Simulation summary

According to DFT-PBEsol, TlTaF₆ [#166] has a cell volume per atom of 17.0 Å³ per atom. According to MACE-MPA-0 (machine-learned potential), Sr₂CuO₂ClBr [#107] has a cell volume per atom of 19.9 Å³ per atom. Experimentally, BaZnOS (Cmcm) has a volume of 19.47 Å³/atom (240 K, diffraction). According to SevenNet-0+D3(BJ) (machine-learned potential), barium zinc oxysulfide [#36] has a cell volume per atom of 21.5 Å³ per atom. At the mBEEF level, Co3Si2Ge [P-3m1] shows a cell volume per atom of 10.9 Å³ per atom. At the SevenNet-0 (machine-learned potential) level, WMo₂Si₆ [#69] shows a cell volume per atom of 13.7 Å³ per atom. Experiment gives NiGe (Pnma) a volume of 13.40 Å³/atom (diffraction). At the DFT-PBEsol level, nickel germanide [#129] shows a cell volume per atom of 12.8 Å³ per atom. At the PET-OMat-S (machine-learned potential) level, Zn₄SnGeSi₂As₈ [#1] shows a cell volume per atom of 23.8 Å³ per atom. At the BEEF-vdW level, CdHg₄Se₂S₃ [#5] shows a cell volume per atom of 29.2 Å³ per atom.